Computed values

formula, space group, case, method, V/N [Å³/atom], expt.
TiMoN, I-4m2, -1% uniaxial strain along [001], LDA, 11.4, -
zinc-blende InSb, F-43m, -, r²SCAN, 35.3, volume 34.12 Å³/atom (diffraction)
CdHg4S5, I-4m2, -, PET-OMat-S (machine-learned potential), 26.8, -
ScIn3O6, R3, -, SevenNet-0+D3(BJ) (machine-learned potential), 12.7, -
Ga3AlP3Sb, P3m1, +3% biaxial strain in the (10-10) plane, PBEsol, 23.1, -
VB, Fm-3m, -2.25% uniaxial strain along [110], PET-OMat-S (machine-learned potential), 9.7, "unstrained VB (Cmcm): volume 9.16 Å³/atom (295 K, diffraction)"
PtNiAgCu5, Pmm2, -0.75% uniaxial strain along [001], PBE, 13.0, -
ordered MoS0.5Se1.5, P3m1, -, r2SCAN+D3(BJ), 19.8, -
La2ScYO6, P2_1/c, -, r²SCAN, 14.3, -
NbAl, P-6m2, -, PET-OMat-S (machine-learned potential), 17.5, -
CuAu-ordered InGaSb2, P-4m2, -, r²SCAN, 32.0, -
NbWS2Se2, P-6m2, at 2 GPa, GFN1-xTB (tight binding), 16.7, -
C15 LaNi2, -, +1% biaxial strain in the (110) plane, PET-OMat-S (machine-learned potential), 16.6, unstrained LaNi2 (Fd-3m): volume 15.86 Å³/atom (diffraction)
PbMgSe2, P-6m2, -, r2SCAN+rVV10, 33.2, -
ordered PbSe0.5Te0.5, P-4m2, -, MACE-MPA-0 (machine-learned potential), 44.4, -
SnSb, P6/mmm, at 6 GPa, PET-OMat-S (machine-learned potential), 26.2, SnSb (Fm-3m) at ambient pressure: volume 28.79 Å³/atom (diffraction)
TiMo7, P2/m, -, PBE, 15.8, -
ordered Cd0.5Hg0.5S, P4/mmm, -, PBEsol, 20.1, -
Y2Sc2InN5, R3m, +1.5% biaxial strain in the (0001) plane, PBEsol, 13.0, -
cubic Na2WO4, -, +1.6% biaxial strain in the (001) plane, PBEsol, 13.9, "unstrained Na2WO4 (Fd-3m): volume 13.59 Å³/atom (298 K, diffraction)"
CsGeI2Br, P4/mmm, -, SCAN, 39.3, -
TiSiC2, P6_3mc, -, PBE, 11.9, -
PbTiS3, Amm2, -, MACE-MPA-0 (machine-learned potential), 23.2, -
Mo5B2Si (T2), -, at 7.5 GPa, PET-MAD-S 1.6 (machine-learned potential), 12.2, Mo5B2Si (I4/mcm) at ambient pressure: volume 12.46 Å³/atom (diffraction)